Simulation summary

KIn2CAs [P4mm] was studied in PET-OMat-S (machine-learned potential), where its heat of formation equals 0.43 eV/atom.
Ag2TaNbO6 [R3] (+1.2% biaxial strain in the (0001) plane) was studied in PET-MAD-S 1.6 (machine-learned potential), where its strain energy Es equals 2.670 meV/atom and its avg. in-plane stress (+ = tension) equals 2.877 GPa.
Within B3LYP, Cu2WS2Se2 [P2] is found to have a calculated electronic band gap of 2.24 eV.
AlYO3 [P3m1] was studied in GW (G0W0@PBE), where its calculated minimum direct band gap equals 4.676 eV.
Within PET-OMAD-S (machine-learned potential), GaGeSbTe4 [I-4m2] is found to have a heat of formation of -0.03 eV/atom.
Within DFT-PBE, GeSiN2O [Cm] (-1% uniaxial strain along [100]) is found to have a calculated minimum direct band gap of 3.432 eV.
Within SCAN, L10 NiFe [P4/mmm] is found to have a DOS near EF (about ±0.2 eV) of 0.581 states/eV per atom, an average band velocity magnitude at EF of 5.206 10⁵ m/s, a spin polarization near the Fermi level of -50.50 % and a largest atomic spin magnetic moment of 2.851 μB. Experimentally, NiFe (alloy, Fm-3m) has an ordered moment of 2.6 μB (for Fe, neutron diffuse scattering).
Within DFT-PBEsol, TiMo2Si6 [C222] is found to have a lattice parameter a of 4.665 Å, a b of 8.034 Å, a unit cell dimension c of 6.459 Å, a volumetric mass density of 5.601 g cm⁻³, a mean nearest-neighbour distance of 2.517 Å and a minimum first-shell distance around Mo of 2.551 Å.
Within DFT-PBE, CsCl-type ruthenium monosilicide (remark: without LO-TO splitting) is found to have a highest Γ-point phonon frequency of 219 cm^-1.
Within DFT-PBEsol, PbFe2HfO6 [R32] is found to have a DOS near EF (about ±0.2 eV) of 0.454 states/eV per atom, a spin polarization near the Fermi level of -78.12 % and a largest atomic spin magnetic moment of 2.611 μB.
Within DFT-PBE, LiScS2 [R-3m] (-1% (0001) biaxial strain) is found to have a calculated minimum direct band gap of 2.416 eV.
NaLaTi2O6 (sodium lanthanum titanate) [I-42m] was studied in BLYP (remark: doubtful), where its harmonic mean of the directional hole effective masses equals 2.078 m0.
zinc-blende boron monophosphide [F-43m] (-1.5% (111) biaxial strain) was studied in DFT-PBEsol, where its V/N equals 11.2 Å³ per atom. When unstrained BP (F-43m) is measured, the volume is 11.68 Å³/atom (diffraction).
Within PBE+D3, wurtzite CdSe [P63mc] (-3% uniaxial strain along [0001]) is found to have a V/N of 28.3 Å³ per atom. Experimentally, unstrained CdSe (P63mc) has a volume of 28.05 Å³/atom (diffraction).
In2CS [R3m] (+2% biaxial strain in the (0001) plane, other dimensions held) was studied in DFT-PBEsol, where its strain energy Es equals 9.335 meV/atom and its avg. in-plane stress (+ = tension) equals 3.593 GPa.
ordered In0.25Al0.75P0.25Sb0.25As0.5 [Amm2] was studied in DFT-PBE, where its volumetric mass density equals 4.017 g cm⁻³, its mean nearest-neighbour distance equals 2.519 Å, its lattice parameter a equals 4.164 Å, its b equals 8.389 Å, its unit cell dimension c equals 11.79 Å and its ⟨d⟩ from the In site to its 4 NNs equals 2.666 Å.
HgSnNAs [R3m] was studied in PET-OMAD-S (machine-learned potential), where its lowest optical-branch frequency at the BZ center (negative for an imaginary mode) equals 19.95 cm^-1.
Within DFT-r2SCAN, NbO2 (niobium(IV) oxide) [Pa-3] is found to have a DOS near EF (about ±0.4 eV) of 0.801 states/eV per atom.
Within DFT-PBE, BaCa2PAs [P4mm] (+0.8% (100) biaxial strain) is found to have a strain energy Es of 0.786 meV/atom and an avg. in-plane stress (+ = tension) of 0.459 GPa.
A freestanding sheet of ordered WSe1.5S0.5 was studied in DFT-PBEsol, where its lattice parameter a equals 3.238 Å, its b equals 5.604 Å, its mean nearest-neighbour distance equals 2.460 Å and its thickness between the outermost atoms equals 3.398 Å.
MgZnO2 [Pm] (-0.75% biaxial strain in the (001) plane) was studied in DFT (LDA), where its harmonic mean of the directional hole effective masses equals 1.043 m0.
Within DFT-HSE06, ordered Mg0.75Cd0.125Zn0.125O [P4/mmm] (under uniaxial strain of +2% in the [001] direction) is found to have a calculated minimum direct band gap of 4.910 eV.
Within AM05, Ru2Cu5Al5 [R3] ((0001) in-plane biaxial strain of +2%, no out-of-plane cell relaxation) is found to have a DOS near EF (about ±0.4 eV) of 0.450 states/eV per atom.
Within DFT-PBE, CoNiZnSn [P4mm] (-2.4% biaxial strain in the (001) plane) is found to have a lattice parameter a of 3.032 Å, a unit cell dimension c of 5.939 Å, a volumetric mass density of 9.177 g cm⁻³, a mean nearest-neighbour distance of 2.582 Å, a minimum first-shell distance around Zn of 2.564 Å and a distance from Zn to its farthest first-shell neighbor of 3.032 Å.